compound; space group; measured; method; electron-phonon coupling parameter λel-ph
rhodium zinc antimonide RhZnSb; No. 216; -; linear response in PBEsol; 0.92
niobium cobalt silicide Nb4CoSi; No. 124; -; linear response in r2SCAN; 0.73
potassium rhodium phosphide KRh2P2; No. 139; -; linear response in PBEsol; 0.23
WC-type NbN; No. 187; NbN (Fm-3m): electron–phonon coupling constant 0.906 (by McMillan's formula); linear response in PBEsol; 0.10
Ti2TcPd; Fm-3m; -; linear response in PBEsol; 0.39
MgHfBi intermetallic; No. 129; -; linear response in PBEsol; 0.12
YPd2In; Fm-3m; -; linear response in PBEsol; 0.59
lutetium copper antimonide LuCuSb2; No. 129; -; linear response in PBEsol; 0.39
Sc2RuZn3 intermetallic; No. 166; -; linear response in PBEsol; 0.41
CaLaBi intermetallic; No. 139; -; linear response in PBEsol; 0.23
zirconium palladium phosphide Zr4PdP; No. 124; -; linear response in PBEsol; 0.52
IrPdBe2 intermetallic; No. 225; -; linear response in PBEsol; 0.15
Ca3Pd4In4 intermetallic; No. 217; -; linear response in PBEsol; 0.32
LiCu2Al intermetallic; No. 225; -; linear response in PBEsol; 0.28
SrPd2P2; I4/mmm; electron–phonon coupling constant 0.42 (single crystal, by McMillan's formula); linear response in PBEsol; 0.44
TlPbSe2; P4/mmm; -; linear response in PBEsol; 1.40
Ba4MgCd3 intermetallic; No. 229; -; linear response in PBEsol; 0.43
VGa3; I4/mmm; -; linear response in PBEsol; 0.07
ScAgHg2 intermetallic; No. 225; -; linear response in PBEsol; 0.53
samarium rhodium boride SmRh3B2; No. 191; -; linear response in r2SCAN; 0.72
LiPdH; P4/mmm; -; linear response in r2SCAN; 0.39
ZrHg3 intermetallic; No. 221; -; linear response in PBEsol; 0.54
scandium zirconium sulfide Sc3Zr2S4; No. 164; -; linear response in PBEsol; 0.59
Ca2Cu2P2H; No. 187; -; linear response in PBEsol; 0.28
LiSc2Tc intermetallic; No. 225; -; linear response in PBEsol; 0.31
Li4GeSi; No. 160; -; linear response in PBEsol; 0.26
NbZnAl2; P4/mmm; -; linear response in r2SCAN; 0.42
Rh3InPbS2; R-3m; -; linear response in PBEsol; 0.25
NbRh intermetallic; No. 123; -; linear response in PBEsol; 0.79
La4Ac intermetallic; No. 166; -; linear response in PBEsol; 2.27
Li2Ir; P6/mmm; -; linear response in PBEsol; 0.30
RaMg intermetallic; No. 221; -; linear response in PBEsol; 0.32